Experiment gives Fe2B (I4/mcm) a = 5.109, c = 4.249 Å (tetragonal I4/mcm, 0 K) and a density of 7.43 g/cm³. Calculations on tetragonal diiron boride with PBE yield a lattice constant a of 5.051 Å, a lattice constant c of 4.231 Å, a density of 7.536 g/cm³, a mean distance to the nearest neighbour of 2.145 Å and a mean distance from Fe to its 15 nearest neighbours of 2.489 Å.
Calculations on N-site C (next to 3 Si) in Zr3Si3N8 (R3, No. 146) (substituted fraction x = 1/16) with PBEsol yield a lattice constant a of 9.258 Å, a lattice constant c of 6.667 Å, a mean distance from the doped site to its 3 nearest neighbours of 1.887 Å and a change in volume per atom of 1.064 %.